Calculated properties

compound; symmetry; case; functional; atomic volume [Å3/atom]; observed
AgCa10Cu; I4/mmm; -1.2% (110) biaxial strain; r2SCAN+rVV10; 35.0; -
CuLaS3Sn; P2_1/m; -1% (001) biaxial strain; vdW-DF-cx; 22.5; -
MgAg2GeSe4; I-4; -0.8% uniaxial strain along [100]; PET-MAD-S 1.6 (machine-learned potential); 25.8; -
In3IrLa4; Pmm2; -; r2SCAN+rVV10; 30.1; -
AlGeNi; F-43m; -; rev-vdW-DF2; 15.1; -
CaSb2Ti; R3m; -; PBEsol; 25.5; -
HfN4Ru3; Pm-3m; -; SOGGA; 10.0; -
LaO4Rb2Y; P2/m; -; r2SCAN; 18.4; -
Al3CoPd2; P-3m1; -; PBEsol; 13.2; -
AgCuCdSiSe4; I-4; -; PBEsol; 23.4; -
Pd4CuGaP; P4/mmm; -; PBEsol; 14.1; -
3R-silver aluminate; -; -; vdW-DF2; 12.3; AgAlO2 (P63/mmc): volume = 11.09 Å³/atom (diffraction)
BrH3S; R3m; uniaxial [1-100] strain of +3%; PBEsol+D4; 14.3; -
NbVAu2; P4/mmm; -; PET-OMat-S (machine-learned potential); 16.7; -
Ge2Pt2Si; Cm; -; r2SCAN; 18.5; -
ordered Mg0.5Cd0.25Zn0.25Te0.25Se0.75; Pmm2; -; PBEsol; 27.2; -
AuCu5Sn2; I4/mmm; -; r2SCAN; 15.0; -
La2P; I41/amd; -; r2SCAN+SOC; 34.3; -
Br3ClKPdTl; Pm; -; SCAN+rVV10; 31.8; -
Mn2AlPd9; P-3m1; -; BEEF-vdW; 15.4; -
Au2CoS4Sn; I-42m; -; PBEsol; 20.9; -
kesterite copper zinc germanium sulfide; I-4; +1% (100) biaxial strain; HSE06; 19.1; -
AgBaBiSr; F-43m; pressure: 4 GPa; BLYP; 33.3; -
AuBaIO2Sr; C2/m; -; MACE-MPA-0 (machine-learned potential); 27.7; -
Li4N4SnTi; C2/m; -; PBEsol+U; 9.4; -
L12-ordered Fe3Pt; -; -; r2SCAN; 13.1; volume = 14.49 Å³/atom (diffraction)
C2GaGeZr4; P-6m2; -; PBEsol; 16.4; -
AgAl2CuTa2; C2/m; -; MACE-MPA-0 (machine-learned potential); 15.4; -
NaSSeY; Cmmm; -; r2SCAN; 24.0; -
ordered CaHf0.5Ti0.5Sb2; P2/m; -; HSE06; 27.1; -
Cd2MgSn; P4/mmm; -; r2SCAN; 22.6; -
InGaO3; Cmc21; -; r2SCAN+D3(BJ)-ATM; 12.4; InGaO3 (P63/mmc): volume = 11.42 Å³/atom (diffraction)